Crystal & Space group & Case & Functional & Theoretical E$_{g}$^dir [eV] & experimental value \\
\hline
orthorhombic BeIBr & Ima2, #46 & - & HSE06@PBE & 5.554 & - \\
tetragonal MgCdPb$_{2}$O$_{4}$ & P4mm, #99 & - & r2SCAN+rVV10 & 1.976 & - \\
monoclinic InGaS$_{2}$ & Pm, #6 & - & GW (G0W0@PBE) & 1.899 & - \\
A-type yttrium sesquioxide & - & at 10 GPa & GLLB-SC & 8.005 & Y2O3 (Ia-3) at ambient pressure: band gap 5.6 eV (approximate value) \\
tetragonal perovskite lead(II) titanate & - & - & GW (G0W0@PBE) & 4.372 & - \\
3R-copper indium oxide & - & - & HSEsol & 2.558 & - \\
monoclinic Ga$_{2}$GeSiO$_{7}$ & Cm, #8 & - & optB88-vdW & 2.840 & - \\
Pb3Zr2TiO9 & Pm & -1% biaxial strain in the (001) plane & HSEsol & 4.098 & - \\
Mo$_{2}$Te$_{3}$S & - & two-dimensional structure & HSE06@PBE & 1.530 & - \\
rhombohedral zinc tin trioxide (ZnSnO$_{3}$) & R32, #155 & at 7.5 GPa & DFT-r2SCAN & 2.149 & ZnSnO3 (R-3) at ambient pressure: optical gap 3.7 eV (at an unstated temperature, by optical absorption) \\
trigonal MgZnO$_{2}$ & P3m1, #156 & +2% biaxial strain in the (10-10) plane, other dimensions held & HSE06@PBE & 3.277 & MgZnO2 (alloy, P63mc): band gap 4.5 eV (film) \\
monoclinic Cd$_{6}$ZnS$_{7}$ & Cm, #8 & +1.12% shear strain between [100] and [010] & DFT-PBEsol & 1.077 & - \\
Mo4S3Se3Te2 & Pm & -2% biaxial strain in the (001) plane & PBE+D3(BJ) & 0.929 & - \\
PbSrZr2O6 & Cmmm & - & PBE0@PBE & 5.039 & - \\
cubic Ca$_{2}$SbPO$_{6}$ & Fm$\bar{3}$m, #225 & at 8 GPa & DFT (LDA) & 3.196 & - \\
tetragonal GeSc$_{2}$Te$_{4}$ & I$\bar{4}$m2, #119 & - & DFT-HSE06 & 0.719 & - \\